Calculated properties

DFT-PBEsol predicts that the HfTi2Cr3Ge3 (102) surface [Amm2, orthorhombic] has a surface energy of 2.11 J/m².
DFT (LDA) predicts that the Y3FeNi (20-1) surface [C2/m, monoclinic] (spin-paired calculation) has a surface energy of 1.10 J/m².
DFT-r2SCAN predicts that YHf3N3 [R3m, rhombohedral] has a volume of 14.0 Å³ per atom.
DFT-r2SCAN predicts that WMo3N6 [Cmcm, orthorhombic] has a net magnetic moment of 0.00 μB per atom.
DFT-r2SCAN gives CoPd7S2 [P1, triclinic] a net magnetic moment of 0.00 μB per atom.
r²SCAN+U+rVV10 gives CuPdO2 [Pmna] a density of 7.31 g/cm³ and an energy above competing phases of -36 meV/atom.
DFT-r2SCAN gives TbTe [P4/nmm] a formation energy of -1.56 eV per atom. As measured, TbTe (Fm-3m) has a formation enthalpy of -340 kJ/mol, or -1.762 eV/atom (powder, 298 K, EMF of concentration cells).
DFT-r2SCAN predicts that Y6FeNi [P21/m] has a density of 5.00 g/cm³, an energy above competing phases of 71 meV/atom, a cohesive energy of 4.29 eV/atom and a states at Fermi level of 0.93 per eV per atom.
DFT-PBEsol gives VSi4C5 [I-4] a largest atomic moment of 0.67 μB, a magnetisation of 0.11 T, a size of the spin polarisation at Fermi level of 91 % and a lead of parallel spins over the best other order of 19 meV per magnetic atom.
r²SCAN+U+rVV10 gives SnVO2 [P-1, triclinic] a formation energy of -1.89 eV per atom.
DFT-r2SCAN predicts that CuGaO [P-3, trigonal] has a formation energy of -1.07 eV per atom.
DFT-r2SCAN gives Ba8Ta9O27 [P4/mmm, tetragonal] (plane: (0 0 1), along: 1 0 0) an ideal shear strength of the (001) planes along a of 22.8 GPa and a shear strain at the peak stress of 24 %.